InGaN2 [R-3m]
functional: PBEsol
volume per atom: 11.0 Å³ per atom

HfScB4 [No. 47]
functional: PBEsol
volume per atom: 9.8 Å³ per atom

YGaN2 [No. 115]
functional: PW91
remark: without LO-TO splitting
highest optical phonon frequency at Γ: 578 cm⁻¹

hexagonal ZnS, (0001) in-plane biaxial strain of -2%
functional: PBEsol
polycrystalline P-wave velocity: 5.549 km/s
transverse acoustic velocity vT in polycrystalline form: 2.798 km/s
Debye temperature from elastic constants: 352.1 K
expt.: unstrained ZnS (F-43m): transverse speed of sound 2.776 km/s (295 K, Voigt-Reuss-Hill average of measured elastic constants); unstrained ZnS (sphalerite, F-43m): longitudinal speed of sound 5.31 km/s; unstrained ZnS (zinc blende, F-43m): Debye temperature 329 K (from elastic constants)

WTiCSi [No. 25]
functional: PET-OMat-S (machine-learned potential)
remark: without LO-TO splitting
highest optical phonon frequency at Γ: 599 cm⁻¹

ordered Ga0.5Al0.5N [No. 26]
functional: PET-OMat-S (machine-learned potential)
volume per atom: 11.2 Å³ per atom

SrLaBi [No. 44]
functional: r2SCAN
volume per atom: 36.7 Å³ per atom

NaHF2 [No. 166]
functional: PBEsol
remark: without LO-TO splitting
highest optical phonon frequency at Γ: 1710 cm⁻¹
expt.: highest zone-centre phonon 1500 cm⁻¹ (A2u, HF2 asymmetric stretch, broad band, vibrational and neutron spectroscopy)

Sc2GaN3 [No. 164]
functional: PET-OMat-S+D3(BJ) (machine-learned potential)
volume per atom: 10.7 Å³ per atom

L12 LuPt3 [No. 221]
functional: r2SCAN
lowest zone-center optical phonon frequency (negative if imaginary): 117.2 cm⁻¹
electron-phonon coupling constant λ: 0.316
electron MFP at 300 K: 10.38 nm

IrRhAl2 [P4/mmm], 1 + 1 superlattice
functional: RPBE
near-Fermi-level density of states (DOS, window half-width ≈ 0.4 eV): 0.292 states/eV per atom
isotropic shear modulus μ (Hill approximation): 92.32 GPa
VRH-averaged elastic modulus E: 240.6 GPa
orientationally averaged unscreened plasma frequency: 4.409 eV
free-carrier plasma energy in the ab plane: 4.458 eV
c-axis Drude plasma frequency: 4.308 eV

CaZn5 [No. 191], in the CaPd5 lattice
functional: LDA
near-Fermi-level density of states (DOS, window half-width ≈ 0.2 eV): 0.363 states/eV per atom